Crystal	Symmetry	Case	Method	Remark	Result	experimental value
Bi adatom on suspended graphene with a V4 vacancy (a C atom plus its three nearest neighbours)	-	initial adsorption site, periodic layer of 68 atoms per supercell	r2SCAN+rVV10	-	adatom-side work function 4.53 eV	-
titanium disilicide	Fddd	Ru on the Si site, cell axes in order of increasing length a, b, c	r2SCAN + defect scattering theory	not checked against measurements	isotropic average of the dilute-limit defect resistivity per at.% 30.9 μΩ cm per at.%; a-axis residual resistivity per atomic percent in the dilute limit 30.5 μΩ cm per at.%; dρ_0,b/dc (c → 0) 26.7 μΩ cm per at.%; specific residual resistivity along the c axis (dilute limit) 35.5 μΩ cm per at.%	-
reaction CO* → C* + O* on Al-terminated γ-TiAl(110)	-	-	harmonic transition-state theory on RPBE//rev-vdW-DF2	-	log10(kf/s⁻¹) at 200 °C 7.6; log10(kf/s⁻¹) at 300 °C 8.5; log10(kf/s⁻¹) at 400 °C 9.1; base-10 logarithm of the per-site reverse rate constant in s⁻¹ at 300 °C and unit coverages -5.9; log10 of the reaction probability per incident gas molecule at 300 °C -0.6	-
neutral Y atom interacting with a neutral Sn atom in vacuum	-	lowest-energy state found, with respect to the isolated atoms	scalar-relativistic ωB97M-V	not checked against measurements	interaction energy ΔE_int at 2.2 Å 0.848 eV; interaction energy ΔE_int at 2.4 Å -0.538 eV; interaction energy ΔE_int at 2.6 Å -1.402 eV	-
monoclinic (P21/c) Hf0.5Zr0.5O2 with La on 3.12% of the cation sites, Ga on 3.12% of the cation sites and compensating vacancies on 1.56% of the O sites	-	stress-free, one quasi-random Hf15Zr15LaGaO63 cell	r2SCAN+rVV10	-	effective coordination of Ga atoms 5.6; mean bond length at Ga sites 2.025 angstrom; effective coordination of O atoms 3.4; mean bond length at O sites 2.131 angstrom	-
Si3N4 on Si(001)	-	Si atom (bonded to 4 N at 1.72 to 1.88 Å; 2.3 Å from the defect's centre; 3.6 Å into the amorphous Si3N4 from the interface) at interstitial H (charge +1; 1.5 Å into the amorphous Si3N4 from the interface) in a stack	PBEsol ΔSCF on HSE06 geometries	atoms' shifts narrowly missed their lab check; one small model of the interface; the frozen core made Si's shifts 12% too large in test molecules; includes this model's interface dipole	ΔEB(Si 2p) referenced to the mean EB inside the Si without the defect 3.39 eV; Si 2p core-level shift in the initial-state approximation, relative to the average for atoms inside the silicon in the absence of the defect 2.20 eV; Si 2p BE shift due to core-hole screening, relative to the mean line inside the Si in the absence of the defect 1.19 eV	-
amorphous InGaZnO_x (In/Ga/Zn molar ratio 2/1/1)	-	Zn atom (bonded to 4 O; 3.92 Å from the defect) at interstitial H (charge -1; as H on metal; nearest metals Ga at 1.6 Å, In at 2.1 Å, Ga at 2.9 Å, Ga at 3.3 Å and Ga at 3.7 Å)	LAK on r2SCAN geometries	such values missed their lab check; a learned potential made the glass; usually not the lowest form at this charge; includes a lasting rearrangement of the glass	⁶⁷Zn quadrupolar coupling constant C_Q 20.7 MHz	-
Ti2AlN	P63/mmc	-	r2SCAN	-	cell parameter a 2.977 angstrom; lattice constant c 13.620 angstrom	a = 2.999, c = 13.65 Å
CH3N(CH2)CH2C(CH2)O* dissociation to CH2N(CH2)CH2C(CH2)O* + H* at the (111) surface of copper	-	-	RPBE//rev-vdW-DF2	-	Ea from the adsorbed reactant 0.80 eV	-
NiPdSi	P-62m	after r2SCAN structural relaxation	LAK + Boltzmann transport with a constant mean free path	the same calculation in r2SCAN missed its lab check; the mean Hall coefficient's sign depends on the scattering that is assumed	ordinary Hall coefficient R0 at 295 K in a weak field parallel to a (negative for electron-like carriers) 8.10 ×10⁻¹⁰ m³/C; ordinary Hall resistivity per unit field ρH/B at 295 K for weak B along c (negative for electron-like conduction) -7.30 ×10⁻¹⁰ m³/C; ordinary RH at 295 K (low-field limit, directional average, negative if electron-like) 2.97 ×10⁻¹⁰ m³/C	-
CHCC(O)CHC adsorbed on the Ir (211) facet	-	-	optB88-vdW//rev-vdW-DF2	the same calculation in rev-vdW-DF2 missed its lab check	reaction energy to form it from the gases CH4, H2O and H2 5.44 eV	-
gallium(III) nitride	-	antisite N on the Ga sublattice, total magnetic moment 1 μB for q = -1 and 2 μB for q = -2	HSE06	the spin is unsure	generalised configuration coordinate offset ΔQ between the -1 and -2 charge states 1.63 amu^½ Å; largest single-atom relaxation between charge states -1 and -2 0.14 angstrom	-
HfZrO4	P21	W on Hf's site, an ordered alloy, in the growth that favours it most, with chemical potentials relative to the elements of 0 eV for W and -5.11 eV for Hf	r2SCAN with HSE06 band edges	not checked against measurements	E_form at the VBM (q = +2) -5.52 eV; E_form at the VBM (q = +1) -2.45 eV; E_form at the VBM (q = 0) 0.90 eV; E_form at the VBM (q = -1) 5.55 eV; E_form at the VBM (q = -2) 10.34 eV; E_form at the VBM (q = -3) 15.26 eV	-
bare α-Al2O3(0001)	-	N atom (bonded to N and C) of intact adsorbed benzotriazole, coverage 0.73 per nm²	r2SCAN on r2SCAN+rVV10 geometries	-	Bader effective charge of nitrogen in the ground state -0.56 e	-
amorphous Ga-Zn oxide (Ga:Zn = 2:1)	-	Ga atom (bonded to 4 O; 3.94 Å from the defect) at an O vacancy holding one H (charge +1; as H on metal; the missing O was bonded to 3 Ga; nearest metals Ga at 1.8 Å, Ga at 2.0 Å, Ga at 2.3 Å, Ga at 3.3 Å and Zn at 3.4 Å)	r2SCAN	not checked against measurements; a learned potential made the glass; without the cell's charged background, about 0.2 eV higher per unit of positive charge; with the core hole its sign may differ	Ga 1s binding energy shift without final-state effects, relative to the Ga average in the defect-free film -0.09 eV; ΔEB(Ga 1s, initial state) with respect to the same site in the defect-free cell -0.02 eV	-
surface reaction cyclo[CH(SiI3)CHCHCHCH]* → (C5H5)* + SiI3* over the Co/Si-terminated (100) plane of CoSi	-	-	harmonic transition-state theory on r2SCAN+rVV10//rev-vdW-DF2	the same calculation in rev-vdW-DF2 missed its lab check on barriers; the slab's lower magnetic state isn't used	log10(kf/s⁻¹) at 200 °C 4.9; log10(kf/s⁻¹) at 300 °C 6.5; log10(kf/s⁻¹) at 400 °C 7.6; base-10 logarithm of the per-site reverse rate constant in s⁻¹ at 300 °C and unit coverages -6.2; log10 of the reaction probability per incident gas molecule at 300 °C 0.0	-